DFT results

schreibersite (Fe3P), +0.5% axial strain in the [001] direction by PBEsol => lattice parameter a 8.882 Å, c lattice constant 4.336 Å, density ρ 7.710 g cm⁻³, mean NN distance 2.233 Å, distance from iron to the closest atom in its first coordination shell 2.211 Å, maximum first-shell bond length around iron 2.891 Å; vs experiment: unstrained Fe3P (Fe3P type, I-4): density 7.11 g/cm³; unstrained Fe3P (tetragonal, I-4): a = 9.107, c = 4.46 Å
EuLa4Zn2Bi [I4/mcm, tetragonal] by PBE+U => lattice parameter a 8.641 Å, c lattice constant 13.56 Å
Ti7Cu3Al4 [P4mm] by PBE => lattice parameter a 2.816 Å, c lattice constant 27.23 Å, density ρ 4.872 g cm⁻³, mean NN distance 2.756 Å, distance from aluminum to the closest atom in its first coordination shell 2.816 Å, maximum first-shell bond length around aluminum 2.875 Å
TaNb3S4Se4 [P3m1, trigonal] by PBE+D3(BJ) => lattice parameter a 3.365 Å, c lattice constant 24.46 Å, density ρ 6.258 g cm⁻³, mean NN distance 2.519 Å
MnFe2 [C2/m, monoclinic] by PBEsol => lattice parameter a 7.716 Å, unit-cell edge length b 3.441 Å, c lattice constant 2.450 Å, density ρ 8.911 g cm⁻³, mean NN distance 2.415 Å, β angle of the conventional unit cell 107.3 degrees
Ga4Te2SeS [P3m1, trigonal] by PBE+D3(BJ) => lattice parameter a 3.903 Å, c lattice constant 16.02 Å, density ρ 5.067 g cm⁻³, mean NN distance 2.503 Å
Sn2SiS4 [P21/c, monoclinic] by rev-vdW-DF2 => lattice parameter a 8.210 Å, unit-cell edge length b 8.249 Å, c lattice constant 11.16 Å, density ρ 3.871 g cm⁻³, mean NN distance 2.303 Å, β angle of the conventional unit cell 116.6 degrees; vs experiment: density 3.869 g/cm³ (monoclinic, X-ray density)
NiAuSn6Bi2 [C2, monoclinic] by PBEsol => lattice parameter a 6.485 Å, unit-cell edge length b 11.75 Å, c lattice constant 6.466 Å, density ρ 9.343 g cm⁻³, mean NN distance 2.737 Å, β angle of the conventional unit cell 90.06 degrees
WSeTe, two-dimensional crystal by PBEsol => lattice parameter a 3.383 Å, mean NN distance 2.594 Å, thickness excluding van der Waals radii 3.492 Å
CuFeSe2 [P-42m], +1.5% biaxial strain in the (001) plane by PBEsol => lattice parameter a 5.426 Å, c lattice constant 5.259 Å, density ρ 5.948 g cm⁻³, mean NN distance 2.374 Å, distance from copper to the closest atom in its first coordination shell 2.409 Å, maximum first-shell bond length around copper 2.713 Å; vs experiment: unstrained CuFeSe2 (eskebornite, Pm-3m): density 5.44 g/cm³ (calculated from X-ray cell)
IrRh2Sn [I4/mmm, tetragonal], +1.2% axial strain in the [001] direction by r²SCAN => lattice parameter a 3.970 Å, c lattice constant 7.787 Å, density ρ 13.98 g cm⁻³, mean NN distance 2.780 Å, distance from rhodium to the closest atom in its first coordination shell 2.780 Å, maximum first-shell bond length around rhodium 2.808 Å
LaYCu2Sb4 [P4mm, tetragonal], (110) in-plane biaxial strain of -2.4% by PBEsol => lattice parameter a 4.278 Å, c lattice constant 9.735 Å, density ρ 7.854 g cm⁻³, mean NN distance 2.824 Å, distance from copper to the closest atom in its first coordination shell 2.617 Å, maximum first-shell bond length around copper 2.620 Å
double perovskite Cs2NaLaCl6 by PBEsol => lattice parameter a 10.91 Å, density ρ 3.276 g cm⁻³, mean NN distance 2.948 Å; vs experiment: a = 10.992 Å (elpasolite (cubic K2NaAlF6 type), powder X-ray diffraction); Cs2NaLaCl6 (elpasolite, Fm-3m): density 3.26 g/cm³ (single crystal, Ce-doped)
tetradymite-type Sb2SeTe2 by PBE+D3(BJ) => lattice parameter a 4.188 Å, c lattice constant 29.30 Å, density ρ 6.465 g cm⁻³, mean NN distance 2.987 Å, distance from tellurium to the closest atom in its first coordination shell 2.985 Å, maximum first-shell bond length around tellurium 2.985 Å; vs experiment: a = 4.188, c = 29.937 Å (tetradymite type)
TiMoS4 [P-6m2, hexagonal], at 6 gigapascals by rev-vdW-DF2 => lattice parameter a 3.184 Å, c lattice constant 11.42 Å, density ρ 4.505 g cm⁻³, mean NN distance 2.395 Å
Hf2Zr3N5 [C2/m, monoclinic] by PBEsol => lattice parameter a 10.64 Å, unit-cell edge length b 3.199 Å, c lattice constant 7.845 Å, density ρ 10.02 g cm⁻³, mean NN distance 2.242 Å, β angle of the conventional unit cell 119.6 degrees
TaNb5P6 [Imm2] by PBE => lattice parameter a 3.341 Å, unit-cell edge length b 10.04 Å, c lattice constant 11.42 Å, density ρ 7.209 g cm⁻³, mean NN distance 2.539 Å, distance from tantalum to the closest atom in its first coordination shell 2.539 Å
LaYGa2O6 [P4/mmm, tetragonal] by PBE => lattice parameter a 3.877 Å, c lattice constant 7.750 Å, density ρ 6.602 g cm⁻³, mean NN distance 2.089 Å
Mg4LaNi [P-62m, hexagonal] by PBE => lattice parameter a 10.34 Å, c lattice constant 4.398 Å
MnHgSSe [P3m1, trigonal], at 0.5 gigapascals by PBEsol => lattice parameter a 4.133 Å, c lattice constant 6.689 Å, density ρ 6.151 g cm⁻³, mean NN distance 2.439 Å, distance from sulfur to the closest atom in its first coordination shell 2.341 Å, maximum first-shell bond length around sulfur 2.554 Å
ScBiAl2O6 [I-42m], at 10 GPa by LDA => lattice parameter a 5.057 Å, c lattice constant 7.334 Å, density ρ 7.153 g cm⁻³, mean NN distance 1.928 Å, distance from oxygen to the closest atom in its first coordination shell 1.834 Å, maximum first-shell bond length around oxygen 1.856 Å
ErGd2Ni3Ga8 [Immm, orthorhombic] by PBE+U => lattice parameter a 4.191 Å, unit-cell edge length b 9.694 Å, c lattice constant 12.04 Å
InNbC2 [P63mc, hexagonal], (11-20) in-plane biaxial strain of -1.2% by PBEsol => lattice parameter a 3.512 Å, c lattice constant 11.14 Å, density ρ 6.390 g cm⁻³, mean NN distance 2.041 Å, distance from carbon to the closest atom in its first coordination shell 1.937 Å, maximum first-shell bond length around carbon 2.297 Å
MgGdP2 [I41/amd] by PBE+U => lattice parameter a 3.994 Å, c lattice constant 40.69 Å
HFeO2 [C2/c, monoclinic] by PBEsol => lattice parameter a 3.075 Å, unit-cell edge length b 11.96 Å, c lattice constant 3.724 Å, density ρ 4.312 g cm⁻³, mean NN distance 1.559 Å, β angle of the conventional unit cell 90.89 degrees; vs experiment: HFeO2 (goethite, Pnma): density 4.37 g/cm³ (from specific gravity)
SrZn2Ge2 [I4/mmm], -2% biaxial strain in the (001) plane by r²SCAN => lattice parameter a 4.298 Å, c lattice constant 10.72 Å, density ρ 6.098 g cm⁻³, mean NN distance 2.709 Å, distance from strontium to the closest atom in its first coordination shell 3.298 Å, maximum first-shell bond length around strontium 3.435 Å; vs experiment: unstrained SrZn2Ge2 (I4/mmm): a = 4.37, c = 10.61 Å
W3Ta3PtAg [Pmmm], -1.5% biaxial strain in the (001) plane by r²SCAN => lattice parameter a 3.382 Å, unit-cell edge length b 4.351 Å, c lattice constant 8.898 Å, density ρ 17.72 g cm⁻³, mean NN distance 2.755 Å, distance from platinum to the closest atom in its first coordination shell 2.755 Å
NbW6MoPt4 [Pm, monoclinic] by PBEsol => lattice parameter a 4.740 Å, unit-cell edge length b 4.476 Å, c lattice constant 8.805 Å, density ρ 18.42 g cm⁻³, mean NN distance 2.677 Å, β angle of the conventional unit cell 90.23 degrees
WMo3Te8 [Imm2, orthorhombic], (010) in-plane biaxial strain of -1.5% by rev-vdW-DF2 => lattice parameter a 3.482 Å, unit-cell edge length b 28.36 Å, c lattice constant 6.032 Å, density ρ 8.323 g cm⁻³, mean NN distance 2.723 Å, distance from tellurium to the closest atom in its first coordination shell 2.722 Å
NbW [Cmmm, orthorhombic] by PBEsol => lattice parameter a 3.205 Å, unit-cell edge length b 4.516 Å, c lattice constant 4.541 Å, density ρ 13.98 g cm⁻³, mean NN distance 2.769 Å, minimum pair distance r_min around W sites 2.769 Å
CaSrSn2O6 [P4/mmm, tetragonal] by PBEsol => lattice parameter a 4.039 Å, c lattice constant 8.076 Å, density ρ 5.811 g cm⁻³, mean NN distance 2.182 Å, minimum pair distance r_min around Sn sites 2.005 Å
MoB2 [P63/mmc, hexagonal], at 16 gigapascals by PBEsol => lattice parameter a 2.948 Å, c lattice constant 13.70 Å, density ρ 7.572 g cm⁻³, mean NN distance 1.901 Å, distance from boron to the closest atom in its first coordination shell 1.702 Å, maximum first-shell bond length around boron 1.816 Å; vs experiment: MoB2 (phase not stated) at ambient pressure: density 7.78 g/cm³ (X-ray density)